According to PET-MAD-S 1.6 (machine-learned potential), Ba2PdGe (space group Amm2) has a Voigt–Reuss–Hill shear modulus of 12.92 GPa, a polycrystalline Young's modulus (Hill) of 34.69 GPa, a Voigt-Reuss-Hill Poisson ratio ν_VRH of 0.342, an isotropic aggregate VP of 3.029 km/s, a polycrystalline shear wave velocity of 1.484 km/s and a Debye temperature ΘD from the average sound velocity of 156.1 K. According to TASK, Rb2NaScCl6 (space group Fm-3m) (with the lattice vectors of Rb2NaAlCl6) has a median optical excitation energy of 12.91 eV. At the DFT-LDA level, Ra3SrS4 (space group Cmmm) shows a hole conductivity effective mass (directional harmonic mean) of 0.600 m₀. At the PET-MAD-S 1.6 (machine-learned potential) level, BaCaW2O8 (space group I-4) shows an atomic volume of 15 Å3/atom. According to HSE, HgPb3S2Se2 (space group Pmm2) has a ΔHf of -0.4 eV atom⁻¹. According to GGA-PBEsol, cubic antiperovskite Sr3SiO (space group Pm-3m) has a frequency of the lowest Γ-point optical mode (negative values denote imaginary frequencies) of 69.19 cm⁻¹. At the M08-HX level, MgCd2O3 (space group P-3m1) (-0.75% biaxial strain in the (0001) plane) shows a calculated E_gap of 5.3 eV. According to PET-OMAD-S (machine-learned potential), GaAl7N4P4 (space group R3m) has an atomic volume of 15 Å3/atom. At the HSE level, Ga2S3 (space group R-3c) shows a calculated E_gap of 1.5 eV. As measured, Ga2S3 (monoclinic, Cc) has a band gap of 3.05 eV (single crystal, 300 K, thermoreflectance). At the HSE level, Pd (space group Fm-3m) shows a near-Fermi-level density of states (DOS, window half-width ≈ 0.4 eV) of 1.406 states/eV per atom. At the GGA-PBEsol level, IrPtAl2 (space group Cmmm) shows a K0 of 225 GPa. At the PET-MAD-S 1.6 (machine-learned potential) level, ScCuSi (space group P63/mmc) shows a frequency of the lowest Γ-point optical mode (negative values denote imaginary frequencies) of -118.0 cm⁻¹.